{"formula": "greenockite (CdS)", "measured": "a = 4.137, c = 6.716 Å (hexagonal)", "xc": "PBE", "lattice constant a [Å]": 4.198}
{"formula": "rhombohedral PrAlO3", "xc": "LAK", "isotropic shear modulus [GPa]": 133, "isotropic Young's modulus [GPa]": 326, "isotropic Poisson's ratio": 0.230, "elastic constant C11 [GPa]": 386, "elastic constant C12 [GPa]": 123, "elastic constant C13 [GPa]": 91.4}
{"formula": "AlB2-type HfB2", "measured": "bulk modulus 282 GPa (powder, radial X-ray diffraction under pressure)", "xc": "vdW-DF3-opt2", "bulk modulus [GPa]": 260}
{"formula": "B6O", "sg": "#166", "measured": "shear modulus 204 GPa, Young's modulus 470 GPa (ceramic, 298 K, with <1% boron, extrapolated to zero porosity)", "xc": "LDA", "isotropic shear modulus [GPa]": 215, "isotropic Young's modulus [GPa]": 498, "isotropic Poisson's ratio": 0.160, "elastic constant C11 [GPa]": 620, "elastic constant C12 [GPa]": 140, "elastic constant C13 [GPa]": 57.4}
{"formula": "B2 TiCo", "sg": "Pm-3m", "measured": "bulk modulus 154 GPa", "xc": "BLYP", "bulk modulus [GPa]": 154}
{"formula": "Bi3O4Cl", "sg": "#15", "case": "geometry optimized with r2SCAN", "measured": "band gap 3.16 eV (powder, optical absorption edge)", "xc": "G0W0 from HSE06", "calculated band gap [eV]": 4.28}
{"formula": "NaB15", "sg": "Imma", "xc": "vdW-DF2", "formation energy [eV per atom]": -0.11}
{"formula": "HfAu2", "sg": "#139", "xc": "PBEsol", "volume [Å³ per atom]": 18.0}
{"formula": "orthorhombic Ag2CrO4", "measured": "formation enthalpy -712.1 kJ/mol (298 K)", "xc": "BEEF-vdW", "formation energy [eV per atom]": -1.12}
{"formula": "Bi2Mo2O9", "sg": "#14", "measured": "optical gap 2.7 eV (direct transition assumed, diffuse reflectance Tauc plot)", "xc": "HSEsol", "calculated least direct gap [eV]": 3.83}
{"formula": "antifluorite Mg2Pb", "measured": "formation enthalpy -12.6 kcal/mol", "xc": "rVV10", "formation energy [eV per atom]": -0.03}
{"formula": "cubic Cs2AgInCl6", "measured": "a = 10.469 Å (213 K, diffraction)", "xc": "SCAN", "lattice constant a [Å]": 10.477}
{"formula": "rutile NiF2", "sg": "P42/mnm", "measured": "C33 220.8 GPa (300 K, ultrasonic pulse superposition), C44 46.5 GPa (300 K, ultrasonic pulse superposition), C66 99.4 GPa (300 K, ultrasonic pulse superposition)", "xc": "BLYP", "elastic constant C33 [GPa]": 190, "elastic constant C44 [GPa]": 38.9, "elastic constant C66 [GPa]": 81.0}
{"formula": "cotunnite-type SnCl2", "measured": "band gap 3.9 eV", "xc": "HSE06", "calculated band gap [eV]": 3.95}
{"formula": "Gd4GaSbS9", "sg": "Aea2", "xc": "r2SCAN+rVV10", "cohesive energy [eV per atom]": 5.18}
{"formula": "strontiofluorite (SrF2)", "case": "structure relaxed with r2SCAN+D4", "measured": "electronic permittivity 2.07 (on a single crystal)", "xc": "r2SCAN", "electronic permittivity": 2.16}